First-principles data

Crystal, Symmetry, System, Theory, Remark, Result, experiment
CrTiCN, Cm, +3% biaxial strain in the (001) plane, PBEsol, -, longest distance from Cr to its first shell of neighbours 2.129 Å; strain normal to the (001) plane -1.689 %, -
LaBMnO5, P31, -, PBE+U, -, formation energy -2.8 eV per atom, -
OS3Ti2, Amm2, -0.8% uniaxial strain parallel to [010], PBEsol, -, longest distance from O to its first shell of neighbours 2.040 Å; mean transverse strain 0.132 %, -
PbZrO3 (PZO), Amm2, "+3% (100) biaxial strain, out-of-plane dimension fixed", PBEsol, -, mean distance to the nearest neighbour 2.097 Å; shortest distance from Pb to its first shell of neighbours 2.326 Å; longest distance from Pb to its first shell of neighbours 2.646 Å, -
KLaO6Sn2, P4/mmm, at 7.5 GPa, MACE-MPA-0 (machine-learned potential), -, volume 13 Å³ per atom, -
chalcopyrite copper gallium selenide, -, -1% uniaxial strain parallel to [110], PBEsol, -, lowest optical phonon at the zone centre (negative if imaginary) 63.14 cm⁻¹, -
TaWSe4, Cmmm, -, PBEsol, -, formation energy -0.3 eV per atom, -
cubic perovskite BTO, -, [110]–[001] shear strain: +2.25%, revTPSS, -, energy relative to the unstrained cell 2.585 meV/atom; shear stress 2.827 GPa, -
AlCuN2Rb, P-4m2, -, AM05, -, magnetic moment 0.1 μB per atom, -
BaSrTi2O6 (BST50), P4/mmm, +3% uniaxial strain parallel to [001], WC, -, computed band gap 1.7 eV, "Ba0.5Sr0.5TiO3 (alloy, Pm-3m): optical gap 3.2 eV (film, spin-coated at 8000 rpm on Si(100), annealed 850 C, reflectance Tauc plot)"
Mg2SSe, P3m1, at 10 GPa, PBE, -, volume 19 Å³ per atom, -
F2NbTe, P4/mmm, "(001) biaxial strain, ε = +3.6%", MACE-MPA-0 (machine-learned potential), without LO-TO splitting, highest zone-center phonon 261 cm⁻¹, -
KLiOS, P3m1, -, PBE+D3, -, volume 21 Å³ per atom, -
TmPrFe10, Pmmm, -, PBE, -, formation energy 0.0 eV per atom, -
O12P3RbSn2, R-3, -, PET-MAD-S 1.6 (machine-learned potential), -, volume 13 Å³ per atom, "volume 13.39 Å³/atom (293 K, diffraction)"
O6Si2Zr, C2, -, HSE06@PBE, -, computed smallest direct gap 7.100 eV, -
CdMgSe4Zn2, Pm, -, PBE0@PBE, -, computed smallest direct gap 2.982 eV, -
AuAgO8Br2, R3m, at 1.5 GPa, PBE+D3(BJ), -, volume 22 Å³ per atom, -
IrNa4O4, I4/m, "-3.6% uniaxial deformation along [110], cell otherwise fixed", LDA, -, "density of states within about 0.2 eV of the Fermi level 0.487 states/eV per atom; spin polarisation near the Fermi level -6.49 %; largest spin moment on one atom 1.231 μB; energy relative to the unstrained cell 7.242 meV/atom; uniaxial stress, positive in tension -5.171 GPa", -
SnF2Br2, Cmmm, +2.4% biaxial strain in the (010) plane, LDA, doubtful, hole mass (harmonic mean over directions) 1.793 m_e, -
AsO6Pb2Ta, Amm2, +2% uniaxial strain parallel to [001], PBEsol, -, volume 15 Å³ per atom, -
Ge5Si3, Cm, -, PBE, -, lattice constant a 14.83 Å; lattice constant b 3.980 Å; lattice constant c 6.884 Å; density 4.128 g/cm³; mean distance to the nearest neighbour 2.419 Å; β of the conventional cell 117.6 °, -
Al3GaIn2N6, P3m1, -, PET-OMat-S (machine-learned potential), -, formation energy -0.7 eV per atom, -
GaIn3P4, P-43m, -, PET-OMat-S (machine-learned potential), -, Vickers hardness (empirical estimate) 5.069 GPa; longitudinal speed of sound in a polycrystal 4.898 km/s; transverse speed of sound in a polycrystal 2.739 km/s; elastic Debye temperature 310.6 K, -
HfSe4Zr, -, "2D sheet, +1% in-plane biaxial strain", PET-OMAD-S (machine-learned potential), -, "energy relative to the unstrained cell 1.691 meV/atom; mean in-plane stress, positive in tension 0.670 N/m", -
GeMgO2, P4mm, at 1.5 GPa, HSE06@PBE, -, computed band gap 2.1 eV, -
Hf3S8Sn, P2/m, -, GLLB-SC, -, computed smallest direct gap 1.905 eV, -
calcite-type zinc carbonate, -, "(0001) biaxial strain, ε = -0.8%", r2SCAN, -, volume 9 Å³ per atom, unstrained ZnCO3 (R-3c): volume 9.39 Å³/atom (diffraction)
Si8Ti5V3, Cmmm, "+3% uniaxial deformation along [001], cell otherwise fixed", r2SCAN, -, mean distance to the nearest neighbour 2.573 Å; shortest distance from Si to its first shell of neighbours 2.546 Å; longest distance from Si to its first shell of neighbours 2.881 Å, -
Br2O11Te6, Cmcm, [001]–[010] shear strain: +3%, PBE, -, electron effective mass 0.89 electron masses, -
In2Sn, Fm-3m, -, PBEsol, without LO-TO splitting, highest zone-center phonon 107 cm⁻¹, -
B6Co21Re2, Fm-3m, -, PBE, -, lattice constant a 10.42 Å, a = 10.513 Å (diffraction)